crystal; space group; system; experiment; functional; remark; result
GaInSSe; No. 160; [11-20] axis strained uniaxially by +1.5%; -; PBE+D3(BJ); -; "hole effective mass (harmonic mean over directions) 0.225 m_0; E_strain 1.178 meV per atom; uniaxial stress (+ tensile, − compressive) 1.047 GPa"
Mo6PtSi; No. 200; -; -; DFT-PBEsol; -; formation energy from the elements -0.27 eV per atom
AlB3As4; Imm2; at 2 GPa; -; GFN1-xTB (tight binding); doubtful: it relaxed to a cell whose proportions differ from the given one's by over 8%; volume per atom 15.7 Å³ per atom
S3SeSn2; No. 10; -; -; LDA+SOC; doubtful: it includes the strain energy of another functional's geometry; formation energy from the elements -0.47 eV per atom
Cs4S4Se; No. 215; -; -; HSE06@PBE; -; calculated minimum direct band gap 2.061 eV
Zn3Mn; Pm-3m; -; -; DFT-PBEsol; not the ground state; θD from the mean sound velocity 387.1 K
BiNa6P; No. 187; (0001) in-plane biaxial strain of +1.5%; -; PBEsol0; -; calculated minimum direct band gap 0.957 eV
GeSi; No. 164; -; -; DFT-PBEsol; -; bulk modulus B 81 GPa
In2BP3; P3m1; -; -; DFT-HSE06; -; calculated VBM–CBM gap 0.53 eV
rhombohedral silver bismuth diselenide; No. 166; [0001] axis strained uniaxially by +3%; unstrained AgBiSe2 (R-3m): volume = 24.77 Å³/atom (diffraction); MACE-MPA-0 (machine-learned potential); -; volume per atom 25.6 Å³ per atom
N2NbTi; No. 123; -; -; DFT-PBE; -; "unit-cell parameter a 3.069 Å; lattice constant c 4.335 Å; mass per unit volume 6.863 g cm⁻³; mean nearest-neighbour (NN) spacing 2.167 Å; minimum first-shell coordination distance d_min of Ti 2.167 Å; longest center-to-vertex distance in the Ti coordination polyhedron 2.170 Å"
Sr2ZrTiO6; P4/mcc; -; -; PW91; -; volume per atom 13.2 Å³ per atom
As3Au8Sb; No. 38; -; -; DFT-PBE; -; formation energy from the elements 0.13 eV per atom
Co16HfLa2; No. 160; -; -; DFT-PBE; -; volume per atom 13.5 Å³ per atom
Br3Li2; No. 167; under 4 GPa pressure; -; DFT-PBE; -; volume per atom 21.0 Å³ per atom
Ba3CrNiO6; R-3c; -; -; PBE+U; -; volume per atom 15.2 Å³ per atom
CoCu; No. 129; -; -; EAM (force field); without LO-TO splitting; highest optical phonon frequency at Γ 300 1/cm
Fe6PtAg; P4/mmm; -; -; vdW-DF-cx; -; "density of states within about 0.2 eV of the Fermi energy 1.042 states/eV per atom; spin polarization near the Fermi level -62.49 %; largest atomic spin magnetic moment 2.617 μB"
gamma-silver(I) iodide; -; -; AgI (P63mc): highest zone-centre phonon = 112 cm⁻¹ (nanostructure, Raman scattering); PET-OMat-S (machine-learned potential); without LO-TO splitting; highest optical phonon frequency at Γ 89 1/cm
Co2Fe2MnNiPdPt; No. 160; under 3 GPa pressure; -; optB86b-vdW; -; calculated VBM–CBM gap 0.00 eV
1T-tantalum(IV) selenide; -; (0001) in-plane biaxial strain of -1%; -; PBE+D3(BJ); -; ε⊥ (normal to the (0001) plane) 0.560 %
Bi2ClLaO4; No. 123; +1.5% shear, axes [110] and [001]; unstrained Bi2ClLaO4 (P21/c): band gap = 2.79 eV (powder, optical absorption edge); PBE0@PBE; -; calculated minimum direct band gap 3.419 eV
FeCoPtNi; Pmmm; +1.6% uniaxial strain along [001]; unstrained FeCoPtNi (alloy, Fm-3m): saturation moment per atom = 1.452 μB (50 K, isothermal magnetization); rSCAN; -; magnetization M 1.48 μB/atom
Ge3Si8Sn; No. 156; -; -; DFT-r2SCAN; doubtful: it includes the strain energy of another functional's geometry; formation energy from the elements 0.09 eV per atom
Ba2FeNbO6; P4/mmm; -; -; MACE-MPA-0 (machine-learned potential); -; bulk modulus B 138 GPa
Na2MgCd; P63/mmc; +4.5% uniaxial strain along [1-100], other dimensions held; -; DFT (LDA); without LO-TO splitting; highest optical phonon frequency at Γ 187 1/cm
Zn2SiO4; I-42d; -1% biaxial strain in the (001) plane; -; rigid-ion Morse (force field); -; "E_strain 0.664 meV per atom; half-trace of the in-plane stress tensor (compression negative) -0.908 GPa"
AgAl3La; No. 107; at the lattice parameters of LaCuAl3; -; DFT-r2SCAN; -; density of states within about 0.2 eV of the Fermi energy 0.246 states/eV per atom
scandium orthotantalate; No. 115; -; -; HSEsol; -; calculated VBM–CBM gap 3.98 eV
Ba2LaNbO6; No. 12; (010) in-plane biaxial strain of +0.75%; -; AM05; -; calculated minimum direct band gap 3.129 eV
AsCa2Rb2Sb; No. 99; (001) in-plane biaxial strain of +1.5%; -; DFT-PBEsol; -; volume per atom 37.6 Å³ per atom
InN2Sc; No. 115; (001) in-plane biaxial strain of +1%; -; DFT-PBE; -; calculated VBM–CBM gap 1.39 eV